Calculations on Ga2Se3 in No. 11 with r²SCAN+D4 yield a bulk modulus of 20 GPa. Measurements on Ga2Se3 (Cc) find a bulk modulus of 51 GPa (powder, high-pressure X-ray diffraction).

With r²SCAN, we obtain for the (110) surface of Cr3MnGa2 in P4mm (remark: on (110), next to Cr) a barrier to splitting gaseous CH4 in r2SCAN of 1.268 eV, an energy of CH4's fragments side by side in r2SCAN of 0.50 eV and a transition-state energy for splitting CH4 in r2SCAN of 1.27 eV.

Calculations on Ba2Fe2O7 in No. 160 with r²SCAN (remark: the magnetic order is undecided) yield a net magnetic moment of 0.00 μB/atom.

Calculations on a Cl interstitial defect (Cl_i) in monoclinic Cu2GeS3 with r²SCAN, against HSE06's band edges yield a defect's donor level, below the conduction-band bottom of 0.79 eV, a defect's acceptor level, above the valence-band top of 0.40 eV and a defect's deepest level, from the nearer band edge of 0.40 eV.

With r²SCAN, we obtain for the Ga4Sb3As(102) surface in No. 121 (remark: on (102), next to Ga and Sb) a barrier to splitting gaseous H2 in r2SCAN of 0.936 eV, an energy of H2's fragments side by side in r2SCAN of 0.15 eV and a transition-state energy for splitting H2 in r2SCAN of 0.94 eV.

With r²SCAN, we obtain for the Ca3Ni2Ga9(123) surface in No. 71 (no spin) a surface energy of 0.98 J/m2.

With HSE06, we obtain for Cs6GaSb3 in No. 11 a volume of 45.8 Å³/atom. Experiment gives Cs6GaSb3 (P21/m) a volume of 44.01 Å³/atom (diffraction).

Calculations on Zn16O15Se in Cm with r²SCAN, harmonic yield a lowest optical phonon at Γ (negative if imaginary) by r2SCAN of 76 cm⁻¹, a highest phonon at Γ without the LO shift by r2SCAN of 557 cm⁻¹, a lowest phonon among the waves that double the cell (negative if imaginary) by r2SCAN of 56 cm⁻¹, a most imaginary phonon (negative, or 0 if there is none) by r2SCAN of 0 cm⁻¹, a top of the phonon spectrum by r2SCAN of 567 cm⁻¹ and a mean phonon frequency by r2SCAN of 303 cm⁻¹.

Calculations on CsAsSe2 in No. 14 with r²SCAN+rVV10 yield a density of 4.54 g/cm³, an energy above competing phases of -11 meV/atom and a cohesive energy of 3.07 eV/atom.

Calculations on Ti(CO3)2 in No. 14 with HSE06 yield a net magnetic moment of 0.00 μB/atom.

Calculations on Cu4Te3Se in No. 25 with r²SCAN yield a bulk modulus of 19 GPa.

With r²SCAN+rVV10, we obtain for La5Sb4S in No. 166 a bulk modulus of 61 GPa.

Calculations on BiInO4 in No. 13 with HSE06+D3 yield a formation energy of -1.17 eV/atom.

With r²SCAN0, we obtain for LuHf7O16 in No. 225 a net magnetic moment of 0.00 μB/atom.

Calculations on La5Ir2O12 in No. 12 with r²SCAN yield a calculated band gap of 0.31 eV.

With a search for hops corrected in HSE06 (with a learned potential, which alone relaxed some or all structures), we obtain for Ba7Mn6O19 in No. 12 (ion: O, by: vacancy, directions: 1) (remark: here with no correction for the supercell's size) a migration barrier for O by vacancies along the easiest path, by HSE06 of 0.92 eV.

With r²SCAN+rVV10, we obtain for chalcopyrite CdSnAs2 an energy of the cheapest swap of two unlike atoms of 0.77 eV.

With RPBE, we obtain for the Ca2Pt9Ge3(100) surface in No. 15 an adsorption energy of whole O2 in RPBE of -1.33 eV.

Calculations on Cu2InTe3 in No. 9 with HSE06 yield a calculated band gap of 0.00 eV.

With r²SCAN, we obtain for Ti4BN2 in C2/m a density of 4.76 g/cm³, an energy above competing phases of 104 meV/atom, a cohesive energy of 6.29 eV/atom and a states at Fermi level of 0.42 per eV per atom.

With r²SCAN, we obtain for C40 TiSi2 in P6222 a density of 4.12 g/cm³, an energy above competing phases of 38 meV/atom, a cohesive energy of 5.18 eV/atom and a states at Fermi level of 0.39 per eV per atom. In experiments on TiSi2 (C54, Fddd), the density is 4.04 g/cm³.

Calculations on wolframite InTaO4 in P2/c with r²SCAN yield a hole self-trapping energy of 0.598 eV and a depth of the self-trapped hole's level of 1.86 eV.

With r²SCAN, we obtain for NiAl5 in No. 140 a net magnetic moment of 0.00 μB/atom.

Calculations on Ti2Zn2In in P4/m with r²SCAN+rVV10 yield a density of 6.89 g/cm³, an energy above competing phases of 86 meV/atom, a cohesive energy of 3.37 eV/atom and a states at Fermi level of 0.43 per eV per atom.

With r²SCAN, we obtain for HfFeGe in No. 189 a shear modulus of 85 GPa and a Young's modulus of 213 GPa.

With r²SCAN, we obtain for the (001) surface of KAg2SbS4 in I-42m a surface energy of 0.19 J/m2.

With r²SCAN+rVV10, we obtain for the Mg3ZnSe4(110) surface in No. 215 a surface energy of 0.61 J/m2.

With r²SCAN+rVV10, we obtain for BaPtSn3 in No. 65 a density of 8.24 g/cm³, a cohesive energy of 4.42 eV/atom and a states at Fermi level of 0.363 per eV per atom.

Calculations on the RhCd8In15Ge8As32(001) surface in No. 1 with r²SCAN+rVV10 yield a surface energy of 0.81 J/m2.

With r²SCAN+rVV10, we obtain for Cs2ZrSe3 in No. 63 a volume of 36.8 Å³/atom.

With HSE06 with spin-orbit coupling, we obtain for Cs3InAs2 in No. 72 an excess of the least direct gap over the band gap by HSE06 with spin-orbit coupling of 0.03 eV and a narrowing of HSE06's band gap by spin-orbit coupling of 0.02 eV.

With r²SCAN, we obtain for Ba2CaTeO6 in Fm-3m a bulk modulus of 118 GPa.